DFT (PBEsol) gives NaCl-type ScP a volume per atom of 18 Å³ per atom. As measured, it has a volume of 18.74 Å³/atom (diffraction).

DFT-LDA predicts that β-Sn in I41/amd has a volume per atom of 27 Å³ per atom. Experiment gives Sn (I41/amd) a volume of 27.06 Å³/atom (298 K, diffraction).

PBE+D3 predicts that ZB InP (-2.25% axial strain in the [001] direction) has a volume per atom of 26 Å³ per atom. In experiments on unstrained InP (F-43m), the volume is 25.03 Å³/atom (diffraction).

CHGNet 0.3.0 (machine-learned potential) gives Ti₂AlC MAX phase in P6₃/mmc (biaxial ε_∥ = -2%, (0001) plane) a volume per atom of 14 Å³ per atom.

DFT (PBEsol) gives cubic Ba1 O4 Sr3 in Pm-3m a volume per atom of 18 Å³ per atom.

Stillinger-Weber (force field) predicts that trigonal Hg1 S1 Se1 Zn1 in P3m1 has a volume per atom of 24 Å³ per atom.

MS2 predicts that wurtzite CdS has a volume per atom of 25 Å³ per atom. In the lab, it shows a volume of 25.12 Å³/atom (diffraction).

PBE+D3(BJ) predicts that cubic C in Fd-3m (biaxial ε_∥ = +2%, (001) plane) has a volume per atom of 6 Å³ per atom. When unstrained C (Fd-3m) is measured, the volume is 5.67 Å³/atom (283 K, diffraction).

DFT-LDA predicts that AuCu3-type YIn₃ (biaxial ε_∥ = +1%, (001) plane) has a volume per atom of 23 Å³ per atom. Experimentally, unstrained YIn3 (Pm-3m) has a volume of 24.33 Å³/atom (diffraction).

DFT (PBEsol) gives tetragonal Hg1 Na2 O2 in I4/mmm (pressure: 2.5 GPa) a volume per atom of 15 Å³ per atom. Experimentally, Hg1 Na2 O2 (I4/mmm) at ambient pressure has a volume of 15.58 Å³/atom (diffraction).

MACE-MPA-0 (machine-learned potential) predicts that TaNb2N3 in P-62m has a volume per atom of 11 Å³ per atom.

RPBE predicts that HfNbC2 in P4/mmm (1 + 1 superlattice) has a volume per atom of 12 Å³ per atom.